Simulation summary

Formula & Space group & System & Functional & Volume [Å^3/atom] & observed \\
\hline
NiFe2Se4 & C2/m & -1.5% biaxial strain parallel to (001) & PET-OMat-S (machine-learned potential) & 16.3 & - \\
CdGeAs2 & P-4m2 & - & PBEsol+D3 & 24.5 & - \\
MnPt4Cu3 & Pmmm & - & DFT-PBEsol & 13.4 & - \\
In2Ge2O7 & Fd-3m & -0.75% biaxial strain parallel to (111) & DFT-PBEsol & 10.5 & unstrained In2Ge2O7 (C2/m): volume 12.54 Å³/atom (diffraction) \\
C10H2F4O2S & P-1 & at 2 GPa & r2SCAN+D4 & 10.4 & C10H2F4O2S (P-1) at ambient pressure: volume 11.88 Å³/atom (120 K, diffraction) \\
face-centered cubic Rh & - & uniaxial strain ε = -1.2% along [111] & GFN1-xTB (tight binding) & 14.2 & unstrained Rh (Fm-3m): volume 13.75 Å³/atom (diffraction) \\
GaAl2Sb3 & P3m1 & - & DFT-r2SCAN & 29.3 & - \\
HfTaNbWC4 & Cm & uniaxial strain ε = -1% along [001] & DFT-HSE06 & 11.0 & - \\